## wurtzite CuCl
PET-OMAD-S (machine-learned potential) results
volume: 18.5 Å³ per atom
measured: volume = 21.25 Å³/atom (diffraction)

## ordered ZrSi0.5Ge0.5 (P2_1/m, No. 11)
PET-OMAD-S (machine-learned potential) results
volume: 17.8 Å³ per atom

## BaPb3S4O12 (Pm, No. 6)
SevenNet-l3i5 (machine-learned potential) results
volume: 16.0 Å³ per atom

## ScGaAlInO6 (R3, No. 146)
DFT (LDA) results
volume: 10.3 Å³ per atom

## ordered Al0.5Ga0.5Sb (P-4m2, No. 115)
DFT (r2SCAN) results
volume: 29.2 Å³ per atom

## Sr3TiMoO8 (R3m)
PET-MAD-S 1.6 (machine-learned potential) results
volume: 15.0 Å³ per atom

## hcp Tb
DFT-PBEsol results
volume: 29.1 Å³ per atom
measured: volume = 32.13 Å³/atom (diffraction)

## NiCuAl (P3m1, No. 156)
DFT-PBEsol results
volume: 12.0 Å³ per atom

## NaAgTiWO6 (R3, No. 146)
MS2 results
volume: 11.4 Å³ per atom

## Na4Zn2SnGeO8 (P-1)
MACE-MPA-0+D3(BJ) (machine-learned potential) results
volume: 11.1 Å³ per atom

## ordered Sn0.25Ge0.75Se0.125S0.875 (Cm, No. 8)
rev-vdW-DF2 results
volume: 22.1 Å³ per atom

## CoNi2Al3 (P2_1/m, No. 11)
PET-OMat-S (machine-learned potential) results
volume: 11.9 Å³ per atom